Simulation summary

Compound; Symmetry; System; Functional; Remark; Result; observed
Ag2FeS4Si; Fmm2, No. 42; -; r²SCAN; doubtful; hole effective mass (harmonic mean over directions) 4.998 m0; -
AlPd2Pt; P4/mmm, No. 123; -; DFT-LDA; -; formation energy per atom -0.58 eV/atom; -
Ru6ZnSi; P4/mmm; on the lattice of Fe6ZnSi; HISS; without LO-TO splitting; highest Γ-point phonon frequency 328 cm^-1; -
Pb3SeSn2Te4; R-3m, No. 166; (11-20) plane strained biaxially by +1.6%; GGA-PBEsol; -; volume per atom 32.1 Å^3/atom; -
CuInS2; R3m, No. 160; -; mTASK; -; calculated band-gap energy 0.00 eV; CuInS2 (phase not stated): band gap 1.55 eV (77 K)
AuS2I; C2221; -; r2SCAN+D3(BJ); doubtful: two programs disagree under rVV10; me* 0.44 m0; -
AgO3Te; P21/m, No. 11; -; MACE-MPA-0 (machine-learned potential); -; formation energy per atom -0.88 eV/atom; -
MgK2ZnF6; Fm-3m; -; r²SCAN; without LO-TO splitting; highest Γ-point phonon frequency 526 cm^-1; -
Ga3Al2Bi4Sb; P1; -; DFT-LDA; -; formation energy per atom -0.02 eV/atom; -
CdKNaTe2; I-4m2, No. 119; -; GW (G₀W₀@r2SCAN); -; calculated band-gap energy 2.12 eV; -
InFeB2O6; R-3; -; MACE-MPA-0 (machine-learned potential); "not the ground state; without LO-TO splitting"; highest Γ-point phonon frequency 1134 cm^-1; -
IRb; P63/mmc, No. 194; -; PET-OMAD-S (machine-learned potential); without LO-TO splitting; highest Γ-point phonon frequency 87 cm^-1; IRb (Fm-3m): highest zone-centre phonon 76 cm⁻¹ (film, far-infrared transmission)
In12Mn; Im-3, No. 204; -; r²SCAN; -; bulk modulus K 43 GPa; -
K2HfRuO6; Fm-3m; -; r²SCAN; doubtful: the cells may be in different spin or electronic states, so their differences needn't come from the stated change; density of states within about 0.2 eV of the Fermi energy 0.341 states/eV per atom; -
F2LaLu3N2Se2; Cm, No. 8; (010) plane strained biaxially by +0.5%; DD-r2SCANH+SOC; -; calculated band-gap energy 2.94 eV; -
Cd4S3Te; Cm, No. 8; [100] axis strained uniaxially by -1%; HSE; without LO-TO splitting; highest Γ-point phonon frequency 280 cm^-1; -